Compound & Symmetry & System & measured & Method & Remark & Result \\
\hline
NaLiCl2 & P4/mmm & - & - & PBE & doubtful & hole mass (harmonic mean over directions) 1.272 m_e \\
ordered Hf₀.₅Ti₀.₅O₂ & I4̄m2 & +0.75% isotropic strain within the (001) plane & - & PET-MAD-S 1.6 (machine-learned potential) & - & volume 12.8 Å³ per atom \\
InGaAlSb3 & P3m1 & - & - & PBEsol & - & elastic constant C44 22.80 GPa; Poisson's ratio (Hill average) 0.279; Vickers hardness (empirical estimate) 3.790 GPa; longitudinal speed of sound in a polycrystal 3.976 km/s; transverse speed of sound in a polycrystal 2.201 km/s; elastic Debye temperature 232.9 K \\
tetragonal SrHfO₃ & I4/mcm & - & - & MACE-MPA-0 (machine-learned potential) & - & energy relative to the Cmcm structure 1.93 meV/atom \\
CuPdNiZn & F4̄3m & - & - & r²SCAN+rVV10 & doubtful & density of states within about 0.2 eV of the Fermi level 0.217 states/eV per atom \\
SnZnO2 & P21/m & - & - & PBEsol0 & - & calculated band gap 2.35 eV \\
Ni₂Al₅ & I4/mmm & - & - & PBE & - & volume 14.0 Å³ per atom \\
TiNbGe₂ & Cmmm & [010]–[001] shear strain: +3.6% & - & PBE & - & density of states within about 0.2 eV of the Fermi level 0.530 states/eV per atom; energy relative to the unstrained cell 2.394 meV/atom; shear stress 1.263 GPa \\
SnCdO₂ & P4/nmm & - & - & HSE06@PBE & - & calculated smallest direct gap 1.887 eV \\
TiZr2Ta5Si4 & Cmm2 & - & - & MACE-MPA-0 (machine-learned potential) & - & lowest optical phonon at the zone centre (negative if imaginary) 71.97 cm⁻¹ \\
Sc₂O₃ & R3̄c & - & Sc2O3 (Ia-3): formation enthalpy -455.4 kcal/mol, or -3.95 eV/atom (298 K) & LDA & doubtful: it includes the strain energy of another functional's geometry & formation energy -3.98 eV per atom \\
Ge3Si3N8 & Pm & +4.5% shear strain between [100] and [010] & - & PBEsol & - & electron effective mass 0.37 electron masses \\
CdAlGaS₄ & I4̄ & -3% isotropic strain within the (110) plane & - & PBEsol & doubtful & shortest distance from Ga to its first shell of neighbours 2.285 Å; longest distance from Ga to its first shell of neighbours 2.301 Å \\
ordered ZrGe₀.₅Si₀.₅O₄ & Cmmm & - & - & PBEsol & - & formation energy -2.77 eV per atom \\
Ag4TiS4 & I-42m & - & - & MACE-MPA-0 (machine-learned potential) & - & shear modulus (Hill average) 12.57 GPa; Young's modulus (Hill average) 34.17 GPa; elastic constant C11 69.74 GPa; elastic constant C12 40.07 GPa; elastic constant C13 32.14 GPa; elastic constant C33 39.33 GPa \\
Sb₂S₃ & - & atomically thin sheet & - & PBE+D4 & - & ionization energy 5.75 eV \\
TiO2 & P3221 & +1.6% uniaxial strain along [1-100], other dimensions held & - & r²SCAN & - & energy relative to the unstrained cell 1.284 meV/atom; uniaxial stress, positive in tension 1.667 GPa \\
Ga₂AlSbAs₂ & Cm & - & - & PBEsol & - & calculated smallest direct gap 0.520 eV \\
MnCoNi4Al4 & P4mm & +2% biaxial strain in the (001) plane & - & LDA & - & density of states within about 0.2 eV of the Fermi level 0.551 states/eV per atom; spin polarisation near the Fermi level 3.16 %; largest spin moment on one atom 3.103 μB \\
Ba₂LaNbO₆ & C2/m & - & - & PBEsol & doubtful & hole mass (harmonic mean over directions) 1.516 m_e \\
Pb2SSe & - & sheet, +0.5% biaxial strain in its plane & - & revPBE & - & electron affinity 2.99 eV \\
L12 Pt₃Zn & Pm3̄m & - & - & PET-MAD-S 1.6 (machine-learned potential) & - & formation energy -0.38 eV per atom \\
ordered Sb₂S₁.₅Se₁.₅ & P2/m & - & Sb2S1.5Se1.5 (alloy, Pnma): band gap 1.33 eV (nanostructure, optical absorption) & HSE06@PBE & - & calculated band gap 0.50 eV \\
Ga5AlAs6 & P3m1 & +2.4% biaxial strain in the (0001) plane & - & PBEsol & - & strain normal to the (0001) plane -1.091 % \\